Calculated properties

Task: estimate the DFT (r2SCAN) result for monoclinic Cu7Li3 (C2/m, #12).
Answer: average volume per atom 12 Å^3/atom

Task: estimate the hybrid DFT (HSE06) result for TiIr7 (Fm-3m).
Answer: near-Fermi-level density of states (DOS, window half-width ≈ 0.2 eV) 0.417 states/eV per atom

Task: estimate the PET-OMAD-S+D3(BJ) (machine-learned potential) result for C16H8F6O6S2 (P-1) (at 3 GPa).
Answer: average volume per atom 10 Å^3/atom
Measurements on C16H8F6O6S2 (P-1) at ambient pressure find a volume of 11.34 Å³/atom (100 K, diffraction).

Task: estimate the DFT (PBEsol) result for orthorhombic AgPd4Mo (Pmmm, #47) (+2.4% biaxial strain in (010), no Poisson relaxation).
Answer: near-Fermi-level density of states (DOS, window half-width ≈ 0.2 eV) 0.604 states/eV per atom, strain energy Es 20.97 meV per atom and mean in-plane stress σ∥ (positive = tensile) 8.867 GPa

Task: estimate the r2SCAN+rVV10 result for trigonal ZrHfS2Se2 (P3m1, #156).
Answer: density 5.670 g/cm3 and ⟨dNN⟩ 2.596 angstrom

Task: estimate the r2SCAN+rVV10 result for monoclinic Ni6MnCo2 (C2/m, #12).
Answer: magnetic moment 1.3 μB per atom

Q: What does DFT (PBEsol) give for tetragonal Co3Ru4 (I4/mmm, #139)?
A: The magnetic moment is 0.3 μB per atom.

Task: estimate the LDA+SOC result for Heusler TiCo2Al (Fm-3m) (+2% uniaxial strain along [001]).
Answer: near-Fermi-level density of states (DOS, window half-width ≈ 0.2 eV) 0.873 states/eV per atom, largest on-site spin moment 0.196 Bohr magnetons and maximum magnitude of the site-projected orbital moment 0.002 Bohr magnetons
Measurements on unstrained TiCo2Al (Fm-3m) find an ordered moment of 0.35 μB (for Co).

Task: estimate the r2SCAN+D3(BJ) result for 1T-tantalum diselenide (P-3m1, #164).
Answer: average volume per atom 22 Å^3/atom
In the lab, TaSe2 (P63/mmc) shows a volume of 21.67 Å³/atom (diffraction).

Q: What does LAK give for BaCaPBr (R-3m) (remark: doubtful)?
A: The orientationally averaged effective hole mass (harmonic average) is 8.658 m₀.

Q: What does MS0 give for orthorhombic FeSc3O6 (Cmc21, #36) (AFM stacking of FM (001) layers)?
A: The theoretical band-gap energy is 2.3 eV.

Task: estimate the DFT (r2SCAN) result for tetragonal Al2InAg3Se6 (I-4, #82) (P = 6 GPa).
Answer: dilatation ΔV/V -8.418 %